crystal; space group; system; expt.; theory; remark; result
W3Mo2 intermetallic; Fmmm; -; -; PBEsol; -; ΔH_f 0.0 eV atom⁻¹
scandium tantalum oxide (ScTaO4); P21/c; N_O (next to 1 Sc and 2 Ta), on 1 of 24 sublattice sites; -; r2SCAN; -; "total spin magnetic moment of the cell 1 μB; highest spin magnetic moment among all atomic sites 0.539 μB"
MgCu2Zn10 intermetallic; P-1; Co_Cu (site 2 of 2), on 1 of 4 sublattice sites; -; r2SCAN; doubtful: the k-mesh, or the interpolation on it, may be too coarse; "unit-cell parameter a 5.062 angstrom; cell parameter along the b axis 6.454 angstrom; cell parameter along the c axis 6.714 angstrom"
Ta3Nb2Au; P4/mmm; neutral Au vacancy, 24-atom cell, from the pure elements; -; PBEsol; -; defect formation energy 2.4 eV
cadmium mercury zinc selenide (Cd2HgZn3Se6); P3m1; neutral H_i, 36-atom host supercell; -; EV93; doubtful: the moment doesn't fit the electron count, so bands are partly filled on this k-mesh; "total spin magnetic moment of the cell 0.805 μB; highest spin magnetic moment among all atomic sites 0.125 μB"
ZrTiPt10 intermetallic; C2/m; -; -; PET-OMat-S (machine-learned potential); -; "Voigt–Reuss–Hill shear modulus 80.71 GPa; E_VRH 216.4 GPa; frequency of the highest optical mode at Γ in the computed cell 211.7 cm^-1; energy of mixing ΔE_mix (reference states: TiPt5 and ZrPt5, both in space group Cmmm) 6.049 meV per atom; ν (Hill average) 0.341; polycrystalline longitudinal elastic wave velocity v_l 4.283 km/s"
Nb3VS12; P1; -; -; vdW-DF2; doubtful: it includes the strain energy of another functional's geometry; ΔH_f -0.9 eV atom⁻¹
AuAsTe; Pnma; -; -; mBEEF; -; mean density of states in a window of roughly ±0.4 eV centred on E_F 0.276 states/eV per atom
V2MnBaLi2O8; P-3; neutral Va_Li, 42-atom host supercell; -; LDA; doubtful; calculated largest spacing between adjacent energy levels near the Fermi level 1.129 eV
PdZrSb2; P4/nmm; -; -; PET-OMAD-S (machine-learned potential); -; cell volume per atom 21 Å³ per atom
lanthanum gallium selenide (La5GaSe4); I4/m; (100) surface plane, 19.2 Å thick; -; HISS; -; calculated VBM–CBM gap 0.0 eV
Cu4Zn5 intermetallic; I4/mmm; (100) surface plane, 7.9 Å thick; -; PBEsol; doubtful; mean density of states in a window of roughly ±0.2 eV centred on E_F 0.278 states/eV per atom
BeGeSb2; I-42d; -; -; HSE06; -; calculated VBM–CBM gap 0.5 eV
tungsten phosphide (WP2); Cmc21; Se_W, on 1 of 12 sublattice sites; -; r2SCAN; -; ΔE_sub 4.0 eV
Mg2ZnN2; C2/m; (100) surface, 9.3 Å film; -; HSE06; -; calculated minimum vertical band gap 2.007 eV
YAgAl2 intermetallic; C2/m; -; -; r2SCAN+rVV10; -; mean density of states in a window of roughly ±0.4 eV centred on E_F 0.483 states/eV per atom
fluorite-type Ga2Au(111) slab; -; 7.0 Å thick; -; r2SCAN; -; "nearest-neighbor distance averaged over all atoms 2.613 angstrom; film thickness (nucleus to nucleus) 5.038 angstrom; separation of the closest pair of atoms 2.601 angstrom"
Ti4TaCo5; P4/mmm; (110) surface, 8.2 Å film; -; PBEsol; -; net magnetic moment μ 0.0 μB/atom
lithium titanium oxide (Li2Ti6O13); C2/m; Ta_Ti (site 2 of 3), on 1 of 12 sublattice sites; undoped Li2Ti6O13 (C2/m): band gap 3.52 eV (powder); r2SCAN0; -; "calculated largest spacing between adjacent energy levels near the Fermi level 4.029 eV; calculated occupied-unoccupied gap 1.502 eV; total spin magnetic moment of the cell 1 μB; highest spin magnetic moment among all atomic sites 0.394 μB"
Ba2PbF6; Immm; -; -; r2SCAN; -; ΔH_f -3.6 eV atom⁻¹
La6Ru2Zn intermetallic; C2/m; Al_Zn, on 1 of 4 sublattice sites; -; PBEsol; -; ΔE_sub -0.1 eV
PdNi4 intermetallic; -; (110) surface slab, thickness ≈ 9 Å, indexed as {100} in the underlying cubic cell, Au substituted for the outermost Pd; -; HISS; doubtful: the run may have ended in a false, metastable or unconverged electronic or spin state; "mean density of states in a window of roughly ±0.2 eV centred on E_F 0.199 states/eV per atom; spin polarization ratio near the Fermi energy -6.25 %; highest spin magnetic moment among all atomic sites 1.018 μB"
Zn3CdSTe3; Amm2; -; -; PBEsol; -; bulk modulus B_0 53 GPa
VNi intermetallic; Pnma; Nb_V (10-fold site), on 1 of 16 sublattice sites; -; r2SCAN; -; ΔE_sub 0.1 eV